{"formula": "ZrTiO4", "sg": "P21", "xc": "PBE", "unit-cell parameter a [Å]": 5.030, "b-axis length [Å]": 5.091, "c [Å]": 5.215, "mass density [g/cc]": 5.120, "mean nearest-neighbour (NN) spacing [Å]": 1.994, "angle between the a and c axes of the conventional cell [deg]": 99.40, "experiment": "ZrTiO4 (orthorhombic, Pbcn): density 5.06 g/cm³"}
{"formula": "HgIn2Se4", "sg": "I-4", "case": "Au substituting for Hg, 1 in 5", "xc": "PBEsol", "unit-cell parameter a [Å]": 5.805, "c [Å]": 11.54, "avg. dopant–NN distance (4 neighbors) [Å]": 2.578, "atomic volume change ΔΩ/Ω0 [%]": -1.279}
{"formula": "MnCo2Ge", "sg": "Fm-3m", "xc": "PBEsol", "unit-cell parameter a [Å]": 5.651, "experiment": "a = 5.743 Å (L2_1 full Heusler)"}
{"formula": "PtPd2", "sg": "P-3m1", "case": "Pb substituting for Pt, 11.1% Pb", "xc": "PBEsol", "unit-cell parameter a [Å]": 2.768, "c [Å]": 6.753, "avg. dopant–NN distance (12 neighbors) [Å]": 2.798, "atomic volume change ΔΩ/Ω0 [%]": 1.843}
{"formula": "HfPtSe₆Ta", "case": "As_Se (next to 1 Hf and 2 Ta) in a sheet, 1 in 18", "xc": "LDA", "unit-cell parameter a [Å]": 3.594, "b-axis length [Å]": 18.09, "separation of the outermost nuclei along the surface normal [Å]": 3.450, "avg. dopant–NN distance (3 neighbors) [Å]": 2.614, "areal strain based on area per atom [%]": -0.486}
{"formula": "BiSb3S2Te4", "sg": "Cm", "xc": "PBE+D3(BJ)", "unit-cell parameter a [Å]": 7.244, "b-axis length [Å]": 4.179, "c [Å]": 19.36}
{"formula": "C₅Nb₃W₃", "sg": "Cm, No. 8", "xc": "PBEsol", "unit-cell parameter a [Å]": 5.379, "b-axis length [Å]": 9.335, "c [Å]": 5.336, "mass density [g/cc]": 11.74, "mean nearest-neighbour (NN) spacing [Å]": 2.113, "angle between the a and c axes of the conventional cell [deg]": 109.9}
{"formula": "In2GaAl3As6", "sg": "C2/m", "xc": "LDA", "unit-cell parameter a [Å]": 14.19, "b-axis length [Å]": 3.760, "c [Å]": 9.092}
{"formula": "cubic perovskite O₃SrZr", "xc": "PBE", "unit-cell parameter a [Å]": 4.171, "experiment": "a = 4.154 Å (cubic perovskite, high-temperature phase, stable above 1360 K)"}
{"formula": "AsGaIn₃N₃", "sg": "P3m1, No. 156", "xc": "PBEsol", "unit-cell parameter a [Å]": 3.570, "c [Å]": 12.30, "mass density [g/cc]": 6.496, "mean nearest-neighbour (NN) spacing [Å]": 2.186, "minimum interatomic distance [Å]": 2.112}
{"formula": "CdHgZn2S4", "sg": "P3m1", "xc": "r2SCAN", "unit-cell parameter a [Å]": 3.970, "c [Å]": 13.22, "mass density [g/cc]": 5.265, "mean nearest-neighbour (NN) spacing [Å]": 2.407, "mean Zn–neighbor distance (4 nearest neighbors) [Å]": 2.381}
{"formula": "Bi₂CaMg₂", "sg": "P3̄m1, No. 164", "case": "Sn_Bi, 1 in 12", "xc": "r2SCAN", "unit-cell parameter a [Å]": 4.742, "c [Å]": 7.686, "avg. dopant–NN distance (7 neighbors) [Å]": 3.018, "atomic volume change ΔΩ/Ω0 [%]": -0.431}